Simulation summary

According to DFT (PBEsol), CsKCl (R3m) has a resistivity of a square wire of width 8 nm at 300 K of 41.6 μΩ-cm.
According to phonons alone in r2SCAN, at 300 K, Na2TaH6 (P-62m, hexagonal) has an electronic mean free path ℓ at T = 300 K calculated with r²SCAN of 3.6 nm.
According to DFT (r2SCAN), Ni4Ge5Te3 (P-1, triclinic) has a shear modulus μ of 37 GPa and an E-modulus of 99 GPa.
At the DFT (r2SCAN) level, LuSAG (Lu3Sc2Al3O12) shows a D_calc of 6.47 g/cc, an energy above the convex hull of competing phases of 8 meV atom⁻¹ and a cohesive energy of the solid of 6.97 eV per atom.
At the vdW-DF3-opt2 level, 1T-tantalum disulfide (P-3m1, trigonal) shows a mean atomic volume of 19.0 Å³ per atom. Experiment gives TaS2 (Fmm2) a volume of 35.06 Å³/atom (diffraction).
At the r2SCAN+rVV10 level, CaNb2O4 (Pbcm) shows a D_calc of 5.52 g/cc, an energy above the convex hull of competing phases of 17 meV atom⁻¹ and a cohesive energy of the solid of 6.82 eV per atom.
At the r2SCAN's bands fitted to HSE06's (with spin-orbit coupling) level, Tl9BiTe6 (I4/m, tetragonal) (temperature: 600, bands: hse06, doping: 21) shows a band gap (+) or band overlap (−) of the band structure used, in HSE06 with SOC of 0.40 eV.
According to hybrid DFT (HSE06), tetragonal thallium perrhenate has a calculated energy gap of 3.75 eV.
According to strained cells' stresses (r2SCAN), CdSbP (P4122) (temperature: 600, bands: hse06, carriers: electrons, doping: 19) has a longitudinal elastic constant supplied to AMSET of 71 GPa.
At the DFT (r2SCAN) level, corundum-type Mg4Ta2O9 (P-3c1) shows a shear modulus μ of 86 GPa and an E-modulus of 219 GPa.
At the DFT (r2SCAN) level, a LiLaMg2(110) slab (F-43m, cubic) shows an electron work function of 3.21 eV.
At the r2SCANh level, IrTa3O9 (P6322, hexagonal) shows an optical dielectric constant of 5.81, a lowest zone-centre optical mode frequency of 58 cm-1 and a maximum zone-center phonon frequency with LO-TO splitting of 1004 cm-1.
At the PBEsol, from the optical spectrum level, Sc17CO6N10 (C2/m, monoclinic) (wavelength: 555, thickness: 200) shows an intraband plasma energy ħω_p of 3.89 eV.
At the DFT (r2SCAN) level, Al2SeO6 (P321, trigonal) shows a heat of formation of -2.09 eV per atom.
At the hybrid DFT (HSE06) level, silver arsenate (Ag3AsO4) (Pmn21, orthorhombic) shows a calculated minimum direct band gap of 1.57 eV, a D_calc of 6.14 g/cc and an energy above the convex hull of competing phases of 8 meV atom⁻¹. When Ag3AsO4 (P-43n) is measured, the optical gap is 1.55 eV (from a Tauc plot for direct transitions, at an unstated temperature, by diffuse reflectance, on a powder) and the density is 6.657 g/cm³.
According to r2SCAN+rVV10, CdGaAsSe (R3m, rhombohedral) has a net spin moment of 0.00 μB/atom.
According to Meep, on r2SCAN with the gap of HSE06, HgGa2SiAs4 (I-42m) has a polarization extinction ratio (PER) of the wire grid at 365 nm of 35.2 dB and a WGP transmission T (λ = 365 nm) of 62 %.
According to r2SCAN+rVV10, Nd2BiN2 (I4/mmm, tetragonal) has a ħω_p (largest principal component) of 4.94 eV and a plasma frequency anisotropy (ωp,max − ωp,min) of 3.25 eV.
At the DFT (r2SCAN) level, a HgZn7Te8(331) slab (F-43m, cubic) shows a γ_surf of 0.38 J m-2.
According to AMSET without the carriers' screening of phonons (r2SCAN's bands fitted to HSE06's, with spin-orbit coupling), CuZnAuSiTe4 (I-4) (temperature: 600, bands: hse06, carriers: holes, doping: 19) has a μh (AMSET, 600 K) of 71 cm2/V·s, a μh (AMSET, 600 K, second-best axis) of 65 cm2/V·s, a relative contribution of polar optical phonons to hole scattering in the pure crystal at 600 K of 92 %, an intrinsic hole–polar-phonon scattering rate at 600 K of 44.4 per ps, a μp from AMSET at 600 K and 10¹⁹ holes/cm³ of 56 cm2/V·s and an electrical conductivity σ computed with AMSET for 10¹⁹ cm⁻³ hole doping at 600 K of 90 S/cm.
At the r2SCAN+rVV10 level, Mg4VS5 (I4/m, tetragonal) shows a calculated energy gap of 1.88 eV.
At the hybrid DFT (HSE06) level, In3Ga3TeSe5Cl6 (P1, triclinic) shows a calculated minimum direct band gap of 3.29 eV, a D_calc of 3.75 g/cc and an energy above the convex hull of competing phases of 14 meV atom⁻¹.
According to r2SCAN+U, La2Cu2O5 (Pbam) has a bulk elastic modulus of 113 GPa.
At the r2SCAN with the coupling to phonons level, Nb2Ge (I4/mcm, tetragonal) shows a r2SCAN Sommerfeld coefficient of 8.14 mJ/(mol K²).
According to DFT (r2SCAN), a Ni2CrWO8(210) slab (Pmma, orthorhombic) has a γ_surf of 0.56 J m-2.
According to r2SCAN+rVV10, a LiCdBSe3(010) slab (Cc, monoclinic) has a γ_surf of 0.48 J m-2.
According to DFT (r2SCAN), V4CrRu (Cmmm, orthorhombic) has a shear modulus μ of 109 GPa and an E-modulus of 284 GPa.
At the r2SCAN+rVV10 level, fülöppite Pb3Sb8S15 shows a mean atomic volume of 25.9 Å³ per atom. In experiments on it, the volume is 25.57 Å³/atom (diffraction).
At the hybrid DFT (HSE06) level, GdAu3O6 (P-3m1, trigonal) (remark: the magnetic order is undecided) shows a net spin moment of 0.70 μB/atom.
According to r2SCAN+rVV10, (NO)(BF3)(B2F7) (P1, triclinic) has a shear modulus μ of 8 GPa and an E-modulus of 20 GPa.
At the r2SCAN+rVV10 level, Be3SiAs2Se2 (Pmc21, orthorhombic) shows a shear modulus μ of 59 GPa and an E-modulus of 143 GPa.
According to a learned potential, on a structure that the potential relaxed and DFT didn't, Li3Rh (Pnma) has a volume of the MLFF-optimized structure without DFT optimization of 14.07 Å³ per atom, an E_f (MLIP energy and geometry, not DFT-relaxed) of -0.044 eV per atom and a MLIP energy above competing phases (MLIP-relaxed structure, no DFT relaxation) of 19 meV atom⁻¹.